Computed values

Crystal & Space group & Theory & Remark & Result & measured \\
\hline
monoclinic Ba2GaSe4 & P2_1/c, no. 14 & r²SCAN+rVV10 & - & lattice constant a 13.229 Å; lattice constant b 6.438 Å; lattice constant c 20.620 Å; cell angle β 104.36 degrees & a = 13.239, b = 6.431, c = 20.643 Å (single crystal, single-crystal X-ray diffraction, on the paper's own axes) \\
tetragonal La2O2Te (lanthanum oxytelluride) & I4/mmm, no. 139 & r²SCAN+D4 & - & lattice constant a 4.120 Å; lattice constant c 13.095 Å & a = 4.119, c = 13.085 Å (powder X-ray diffraction) \\
half-Heusler HfPtSn & - & vdW-DF2 & - & lattice constant a 6.541 Å & a = 6.31 Å (diffraction) \\
CaC2-type cerium dicarbide & - & HSEsol & - & lattice constant a 3.832 Å; lattice constant c 6.432 Å & a = 3.878, c = 6.488 Å \\
MgZn2-type GdRu2 & - & AM05 & - & lattice constant a 5.198 Å; lattice constant c 8.856 Å & a = 5.271, c = 8.904 Å (MgZn2 type) \\
C40 chromium disilicide & P6_222, no. 180 & PBEsol & - & lattice constant a 4.366 Å; lattice constant c 6.315 Å & a = 4.428, c = 6.369 Å (hexagonal C40) \\
monoclinic In2Li2Se6Si & Cc, no. 9 & PBEsol & - & lattice constant a 12.610 Å; lattice constant b 7.354 Å; lattice constant c 12.563 Å; cell angle β 110.11 degrees & a = 12.621, b = 7.379, c = 12.58 Å (single crystal, 296 K, single-crystal diffraction, on the paper's own axes) \\
half-Heusler LiCdP & F-43m & optB88-vdW & - & lattice constant a 6.114 Å & a = 6.096 Å (MgAgAs type) \\
cubic Al20LaTi2 & Fd-3m, no. 227 & AM05 & - & lattice constant a 14.622 Å & a = 14.771 Å (298 K, diffraction) \\
CdI2-type titanium ditelluride & - & B3LYP & it relaxed far from the starting structure & lattice constant a 3.888 Å; lattice constant c 9.775 Å & a = 3.764 Å (CdI2 type, X-ray diffraction) \\
orthorhombic Ba3ClO10P3 & Pca2_1, no. 29 & r²SCAN0 & - & lattice constant a 14.212 Å; lattice constant b 5.591 Å; lattice constant c 14.133 Å & a = 14.277, b = 5.597, c = 14.159 Å (293 K, diffraction, on the paper's own axes) \\
trirutile cobalt antimonate & - & PBE & - & lattice constant a 4.724 Å; lattice constant c 9.466 Å & a = 4.64, c = 9.25 Å (trirutile) \\
C15 YFe2 & Fd-3m & PBE & - & lattice constant a 7.274 Å & a = 7.35 Å (MgCu2 type, X-ray diffraction) \\
Y2Mo4O15 & P21/c & LAK & - & lattice constant a 6.898 Å; lattice constant b 9.621 Å; lattice constant c 10.606 Å; cell angle β 105.46 degrees & a = 6.811, b = 9.583, c = 10.512 Å (monoclinic, single crystal, 293 K, single-crystal X-ray diffraction, on the paper's own axes) \\
monoclinic AsNb2Rb3Se11 & Cc, no. 9 & BEEF-vdW & - & lattice constant a 15.524 Å; lattice constant b 13.868 Å; lattice constant c 10.326 Å; cell angle β 98.49 degrees & - \\
half-Heusler yttrium platinum antimonide & - & vdW-DF2 & - & lattice constant a 6.816 Å & a = 6.538 Å (polycrystal, powder X-ray diffraction at room temperature) \\
orthorhombic CsDyTe3Zn & Cmcm, no. 63 & r²SCANh & - & lattice constant a 4.415 Å; lattice constant b 17.088 Å; lattice constant c 11.689 Å & a = 4.384, b = 16.709, c = 11.619 Å (153 K, diffraction, on the paper's own axes) \\
layered LiCoO2 & R-3m & PBE+U & - & lattice constant a 2.841 Å; lattice constant c 14.136 Å & a = 2.817, c = 14.045 Å (layered rhombohedral) \\
Na2Be4(B2O5)(BO3)2 & P1 & vdW-DF3-opt2 & - & lattice constant a 8.876 Å; lattice constant b 12.718 Å; lattice constant c 15.285 Å; cell angle α 89.99 degrees; cell angle β 89.99 degrees; cell angle γ 69.46 degrees & - \\
orthorhombic CdCsGdSe3 & Cmcm, no. 63 & vdW-DF3-opt2 & - & lattice constant a 4.281 Å; lattice constant b 15.731 Å; lattice constant c 11.115 Å & a = 4.278, b = 15.832, c = 11.155 Å (153 K, diffraction, on the paper's own axes) \\
T′-neodymium cuprate & - & optB88-vdW & - & lattice constant a 3.970 Å; lattice constant c 12.277 Å & a = 3.945, c = 12.171 Å (diffraction) \\
monoclinic BiO12Pb3V3 & Cc, no. 9 & PBE & - & lattice constant a 10.987 Å; lattice constant b 15.547 Å; cell angle β 125.33 degrees & - \\
C15 ZrZn2 & Fd-3m & revPBE & - & lattice constant a 7.453 Å & a = 7.396 Å (C15 Cu2Mg type) \\
triclinic S11Ta2Tl4 & P-1, no. 2 & revPBE+D3 & D3 may have made this false; it relaxed far from the starting structure & lattice constant a 8.561 Å; lattice constant b 8.739 Å; lattice constant c 13.531 Å; cell angle α 69.66 degrees; cell angle β 87.55 degrees; cell angle γ 85.06 degrees & - \\
cubic K2S (potassium sulfide) & Fm-3m, no. 225 & PBEsol & - & lattice constant a 7.333 Å & a = 7.406 Å (anti-fluorite, 298 K) \\
cubic BaSnO3 & Pm-3m & BLYP & - & lattice constant a 4.228 Å & a = 4.115 Å (cubic perovskite) \\
Ag2In2GeSe6 & Cc & r²SCANh & - & lattice constant a 12.865 Å; lattice constant b 7.592 Å; lattice constant c 12.805 Å; cell angle β 109.37 degrees & a = 12.692, b = 7.492, c = 12.644 Å (on the paper's own axes) \\
rutile GeO2 & P42/mnm & rVV10 & - & lattice constant a 4.501 Å; lattice constant c 2.937 Å & a = 4.396, c = 2.863 Å (tetragonal) \\
cubic perovskite strontium germanate & - & vdW-DF3-opt2 & - & lattice constant a 3.820 Å & - \\
α-beryllium chloride & Ibam, no. 72 & LDA & - & lattice constant a 5.030 Å; lattice constant b 9.402 Å; lattice constant c 5.127 Å & a = 5.285, b = 9.807, c = 5.227 Å (diffraction, on the paper's own axes) \\
perovskite potassium copper fluoride & I4/mcm, no. 140 & r²SCAN+D4 & - & lattice constant a 5.807 Å; lattice constant c 7.803 Å & a = 5.855, c = 7.852 Å (tetragonal distorted perovskite, X-ray diffraction) \\
Pb2(VO)3(SeO3)5 & Pnma & r²SCAN+U & - & lattice constant a 17.003 Å; lattice constant b 10.741 Å; lattice constant c 9.064 Å & a = 17.013, b = 10.71, c = 9.059 Å (293 K, diffraction, on the paper's own axes) \\